Simulation summary

Crystal & Symmetry & Case & Method & Remark & Result & observed \\
\hline
SrAs4O6Br2 & I4/mmm & - & SevenNet-0 (machine-learned potential) & doubtful: it includes the strain energy of another functional's geometry & enthalpy of formation -1.14 eV/atom & - \\
VW3S3Se5 & P3m1, No. 156 & - & HSE06+D3(BJ) & doubtful & calculated band-gap energy 0.54 eV & - \\
AgAuAl & Cmcm, No. 63 & - & r²SCAN & - & calculated band-gap energy 0.00 eV & - \\
RuGa2 & P4/mmm, No. 123 & - & r²SCAN & - & DOS near EF (about ±0.4 eV) 0.362 states/eV per atom; VRH shear modulus G 73.58 GPa; Hill-averaged Young's modulus 189.0 GPa; νH 0.284; vL (polycrystal) 5.537 km/s; transverse elastic wave velocity in the polycrystal 3.040 km/s & - \\
C3H5N3O4 & Cc, No. 9 & at 6 GPa & HSE06+D3(BJ) & - & calculated minimum direct band gap 4.699 eV & - \\
CrNiF6 & R-3, No. 148 & - & PBEsol+SOC & - & magnetic moment per atom 0.00 μB/atom & - \\
R-Nb2O5 & - & -0.75% biaxial strain in the (100) plane & GGA-PBEsol & - & cell volume per atom 13.8 Å³/atom & unstrained Nb2O5 (C2/m): volume = 14.64 Å³/atom (diffraction) \\
AgAuNiSn & P3m1 & - & rev-vdW-DF2 & - & cell volume per atom 17.7 Å³/atom & - \\
ordered Rb0.5K0.5Cu2Cl2I & Pm, No. 6 & +4.5% biaxial strain in the (100) plane, other dimensions held & GGA-PBEsol & doubtful & hole effective mass (harmonic mean over directions) 5.790 m_e & - \\
CsTiI3 & P63/mmc, No. 194 & +2% biaxial strain in the (10-10) plane, other dimensions held & PBEsol+DMFT & - & calculated band-gap energy 0.00 eV & - \\
Ca4Bi2O & I4/mmm & - & r²SCAN & - & calculated band-gap energy 1.20 eV & - \\
Pd2Co3Pt2Ni & I-4m2, No. 119 & - & BEEF-vdW & - & magnetic moment per atom 0.99 μB/atom & - \\
ordered Al0.625Ga0.375P0.75Sb0.25 & Cm, No. 8 & - & PET-OMAD-S (machine-learned potential) & - & VRH shear modulus G 36.09 GPa; Hill-averaged Young's modulus 92.48 GPa; νH 0.281; theoretical Vickers hardness (Hv, empirical model) 5.450 GPa; vL (polycrystal) 5.726 km/s; transverse elastic wave velocity in the polycrystal 3.159 km/s & - \\
LaCoGe & P4/nmm, No. 129 & no spin & r²SCAN & - & cell volume per atom 20.6 Å³/atom & LaCoGe (P4/nmm): volume = 20.60 Å³/atom (diffraction) \\
W6NiGa & Pm-3, No. 200 & +2.4% biaxial strain in the (110) plane & r²SCAN & - & cell volume per atom 15.4 Å³/atom & - \\
KNa2VO4 & I-42m, No. 121 & - & LDA & doubtful: it includes the strain energy of another functional's geometry & enthalpy of formation -2.39 eV/atom & - \\
Ni3AgCu2Al2 & Pmmm, No. 47 & on the lattice of Pt3AgCu2Al2 & GGA-PBEsol & - & compression modulus 79 GPa & - \\
SnVMoS6 & P3m1, No. 156 & at 1 GPa & r²SCAN+rVV10 & - & DOS near EF (about ±0.2 eV) 0.285 states/eV per atom; spin polarization near EF 52.61 %; largest local magnetic moment (spin contribution) 1.282 μ_B & - \\
Sn2GeTeSe3 & P1, No. 1 & P1 order with 42% unlike pairs & HSE & - & DOS near EF (about ±0.4 eV) 0.287 states/eV per atom & - \\
NiPt2PdSi4 & Pm, No. 6 & - & PET-OMat-S (machine-learned potential) & - & cell volume per atom 14.5 Å³/atom & - \\
WTi2SiC4 & P3m1, No. 156 & - & PET-OMat-S (machine-learned potential) & - & VRH shear modulus G 60.64 GPa; Hill-averaged Young's modulus 163.6 GPa; elastic tensor component C11 269.7 GPa; elastic tensor component C12 116.6 GPa; elastic tensor component C13 143.4 GPa; elastic tensor component C33 282.3 GPa & - \\
GeBi2Te4 & R-3m, No. 166 & -1.2% uniaxial strain along [11-20] & rVV10 & - & calculated minimum direct band gap 0.522 eV & unstrained GeBi2Te4 (R-3m): band gap = 0.18 eV \\
SbPTe & P4/nmm, No. 129 & - & r²SCAN+D3(BJ) & doubtful & DOS near EF (about ±0.2 eV) 0.533 states/eV per atom & - \\
C5H7N3O3 & P21/c, No. 14 & at 4 GPa & rVV10 & - & lowest optical-branch frequency at the BZ center (negative for an imaginary mode) 45.75 cm⁻¹ & - \\
CoNb6 & I4/mmm & +1.5% uniaxial strain along [001] & r²SCAN & - & mean strain normal to the load axis -0.467 % & - \\
CaAgBi & P63mc & - & GGA-PBEsol & - & cell volume per atom 25.7 Å³/atom & - \\
DyNiSb & P42/mmc & - & r²SCAN & - & magnetic moment per atom 1.63 μB/atom & - \\
HfV2WO10 & P4, No. 75 & at 10 GPa & PBE0 & - & calculated minimum direct band gap 3.284 eV; median energy of optical excitations 8.288 eV & - \\
C4H8N3O4As & P1, No. 1 & - & r²SCAN+D3(BJ) & - & enthalpy of formation -0.54 eV/atom & - \\
Sc2NbB6 & P6/mmm, No. 191 & - & GGA-PBEsol & - & cell volume per atom 9.4 Å³/atom & - \\
Ca2MgCu2 & Immm, No. 71 & - & HSE & - & enthalpy of formation -0.11 eV/atom & - \\
TaNiCo4 & F-43m, No. 216 & - & r²SCAN & doubtful & cell volume per atom 11.9 Å³/atom & - \\